Computed values

When zincblende gallium nitride (F-43m, No. 216) is calculated with PET-OMAD-S+D3(BJ) (machine-learned potential), the formation energy is -0.68 eV per atom. As measured, GaN (P63mc) has a formation enthalpy of -37.7 kcal/mol (standard heat of formation extracted from N2 equilibrium pressure curve, equilibrium N2 pressure).
When B₃Al₂P₃As₂ (Imm2, No. 44) is calculated with DFT-r2SCAN, the formation energy is -0.23 eV per atom.
We ran PET-MAD-S 1.6 (machine-learned potential) on Si2CGe (R3m) and found that its formation energy is 0.33 eV per atom.
When ScSbSeTe₂ (R3m, No. 160) is calculated with PBE+D3(BJ), the formation energy is -0.77 eV per atom.
When VIrSi (Pnma, No. 62) is calculated with DFT-PBE, the formation energy is -0.66 eV per atom.
When zincblende Sn₀.₅Ge₀.₅ is calculated with DFT-r2SCAN, the formation energy is 0.03 eV per atom.
We ran DFT-PBE on K3TaV2O9 (P4/mmm) (remark: doubtful: it includes the strain energy of another functional's geometry) and found that its formation energy is -2.34 eV per atom.
We ran DFT-PBEsol on AuIn₃ (I4/mmm, No. 139) and found that its formation energy is -0.01 eV per atom.
When Ca₂Si (dicalcium silicide) (P6₃/mmc, No. 194) is calculated with MACE-MPA-0 (machine-learned potential), the formation energy is -0.42 eV per atom. In experiments on Ca2Si (Pnma), the formation enthalpy is -168 kJ/mol (powder, 298 K, Knudsen effusion mass spectrometry and microbalance).
When Ag₂Se (silver selenide) (I4/mmm, No. 139) is calculated with MACE-MPA-0 (machine-learned potential) (remark: doubtful), the formation energy is -0.06 eV per atom. In experiments on Ag2Se (P212121), the formation enthalpy is -42.8 kJ/mol (at 298 K, by solid-state galvanic cell measurements).
We ran PET-OMAD-S (machine-learned potential) on rocksalt aluminum antimonide (Fm-3m, No. 225) and found that its formation energy is 0.03 eV per atom. In experiments on AlSb (F-43m), the formation enthalpy is -50.4 kJ/mol (298 K).
We ran DFT-PBEsol on Ag₂NiSn (Pmm2, No. 25) and found that its formation energy is 0.02 eV per atom.
We ran DFT-PBEsol on ordered Si₀.₅Sn₀.₅ (I-4m2, No. 119) and found that its formation energy is 0.27 eV per atom.
When ordered BiTe₀.₅Se₀.₅ (P3m1, No. 156) is calculated with rVV10 (remark: doubtful: it includes the strain energy of another functional's geometry), the formation energy is -0.23 eV per atom.
We ran DFT (LDA) on In₂BAlN₄ (P3m1, No. 156) (remark: doubtful: it includes the strain energy of another functional's geometry) and found that its formation energy is -0.48 eV per atom.
We ran DFT-PBE on CuSnAl₄O₈ (C2/m, No. 12) (remark: doubtful: it includes the strain energy of another functional's geometry) and found that its formation energy is -2.10 eV per atom.